Compound & Symmetry & Case & measured & Method & Remark & Result \\
\hline
PdPtGeSi & Pm & - & - & MACE-MPA-0 (machine-learned potential) & - & volume per atom 16 Å³/atom \\
3R-MoSe$_2$ & R3m & +1.5% biaxial strain parallel to (0001), zero out-of-plane strain & unstrained MoSe2 (P63/mmc): smallest direct gap = 1.54 eV (spectroscopic ellipsometry) & r2SCAN0 & - & computed smallest valence-to-conduction band gap at the same k-point 2.521 eV \\
NbMoRu$_2$ & P4/mmm & biaxial ε$_∥$ = +1.5%, (100) plane & - & MS2 & - & volume per atom 15 Å³/atom \\
Ga$_3$PAs$_2$ & I-4m2 & - & - & DFT-LDA & - & transverse elastic wave velocity in the polycrystal 3.119 km/s; θ$_D$^el 371.2 K \\
Si$_6$Ge$_5$C & Cm & +1.8% shear deformation between [001] and [010] & - & HSEsol & - & computed band gap 0.7 eV \\
AlCu & R-3m & - & AlCu (C2/m): formation enthalpy = -9.8 kcal/mol (298 K) & DFT (PBE) & - & formation enthalpy -0.1 eV atom⁻¹ \\
wurtzite CdTe & - & biaxial ε$_∥$ = -0.8%, (0001) plane & unstrained CdTe (F-43m): highest zone-centre phonon = 141 cm⁻¹ (Raman scattering) & WC & without LO-TO splitting & ω$_{max}$(Γ) 158 cm-1 \\
ordered Ba$_{0.5}$Ca$_{0.5}$ZrO$_3$ & Imm2 & - & - & HSE06@PBE & - & computed band gap 5.6 eV \\
WHfS$_4$ & P-3m1 & - & - & PBE+D3(BJ) & - & density of states within about 0.4 eV of the Fermi energy 0.128 states/eV per atom \\
Ta$_2$CoNiSi$_2$ & R3m & - & - & PET-OMat-S (machine-learned potential) & - & volume per atom 15 Å³/atom \\
NiPt & R-3m & +2.4% strain along the [0001] axis, no transverse cell relaxation & - & MEAM (force field) & - & ΔE vs. the undeformed cell 7.089 meV per atom; uniaxial stress σ (positive in tension) 6.943 GPa \\
ordered W$_{0.5}$Mo$_{0.5}$SSe & Pm & -4.5% biaxial strain parallel to (001), zero out-of-plane strain & - & GLLB-SC & doubtful & CBM effective mass 0.42 mₑ \\
Pt$_3$Zn$_3$AlSn & Amm2 & pressurized to 3 GPa & - & MACE-MPA-0 (machine-learned potential) & - & volume per atom 15 Å³/atom \\
CdSn$_5$Se$_6$ & Cmm2 & - & - & MACE-MPA-0 (machine-learned potential) & doubtful: it includes the strain energy of another functional's geometry & formation enthalpy -0.3 eV atom⁻¹ \\
tetragonal rutile SnO$_2$ & - & - & volume = 11.92 Å³/atom (diffraction) & DFT (PBEsol) & - & volume per atom 12 Å³/atom \\
NiAs-type TiSb & P6$_3$/mmc & uniaxial [0001] strain of +3% & unstrained TiSb (P63/mmc): volume = 22.91 Å³/atom (diffraction) & DFT (PBEsol) & - & volume per atom 21 Å³/atom \\
Ta$_4$WC$_5$ & R-3m & +1.5% biaxial strain parallel to (0001), zero out-of-plane strain & - & MACE-MPA-0 (machine-learned potential) & - & ΔE vs. the undeformed cell 12.69 meV per atom; ⟨σ$_∥$⟩ (tension positive) 11.77 GPa \\
K$_2$BiNbO$_6$ & Fm-3m & - & - & MACE-MPA-0 (machine-learned potential) & - & lowest zone-center optical phonon frequency (negative if imaginary) 86.14 cm-1 \\
LiGaO$_2$ & P4/mmm & - & - & LAK & - & CBM effective mass 0.22 mₑ \\
MgSiAs$_2$ & R-3m & biaxial ε$_∥$ = +3%, (0001) plane & unstrained MgSiAs2 (I-42d): band gap = 1.83 eV & rSCAN & - & computed band gap 0.0 eV \\
YScF$_6$ & P-3m1 & - & - & DFT (PBEsol) & doubtful & harmonic average of the effective mass of holes over crystal directions 3.107 mₑ \\
Ni$_2$In$_3$ & P-3m1 & biaxial ε$_∥$ = +0.5%, (11-20) plane & - & DFT (PBEsol) & - & computed band gap 0.0 eV \\
CdHgZnTe$_3$ & P3m1 & - & - & r2SCAN meta-GGA & - & computed smallest valence-to-conduction band gap at the same k-point 0.488 eV \\
W2ReO9 & Cmmm & -0.75% uniaxial strain along [100] & - & DFT (PBE) & doubtful & density of states within about 0.4 eV of the Fermi energy 0.154 states/eV per atom \\
willemite-II Si$_3$N$_4$ & - & pressurized to 8 GPa & Si3N4 (c (cubic), Fd-3m) at ambient pressure: band gap = 4.8 eV & DFT (PBEsol) & - & computed smallest valence-to-conduction band gap at the same k-point 4.216 eV \\
WReSe$_3$Te & - & two-dimensional (2D) nanosheet & - & r2SCAN meta-GGA & doubtful & work function φ 4.5 eV \\
Hf$_2$Nb$_3$C$_5$ & R-3m & - & - & MACE-MPA-0 (machine-learned potential) & - & compression modulus 308 GPa \\
IrAl$_3$ & R-3m & uniaxial [1-100] strain of -0.8% & - & r2SCAN meta-GGA & - & density of states within about 0.2 eV of the Fermi energy 0.365 states/eV per atom; ΔE vs. the undeformed cell 0.611 meV per atom; uniaxial stress σ (positive in tension) -1.699 GPa \\
NbWO$_4$ & Cmmm & - & - & DFT (PBE) & doubtful: the average over energy may be far from the value at the Fermi level itself, and can even change the other way & density of states within about 0.2 eV of the Fermi energy 0.474 states/eV per atom \\
rhombohedral Al4C3 & R-3m & - & band gap = 2.3 eV (single crystal, optical absorption) & WC & - & computed band gap 1.2 eV \\
YScAlInN$_4$ & Cm & - & - & DFT (PBE) & - & a-axis lattice constant 10.66 Å; lattice parameter b 3.187 Å; c 5.825 Å; mass density 5.599 g/cc; average distance from each atom to its closest neighbor 2.143 Å; β angle of the conventional unit cell 95.97 degrees \\
RuNiAl$_2$ & Fm-3m & - & - & MACE-MPA-0 (machine-learned potential) & - & lowest zone-center optical phonon frequency (negative if imaginary) 212.6 cm-1 \\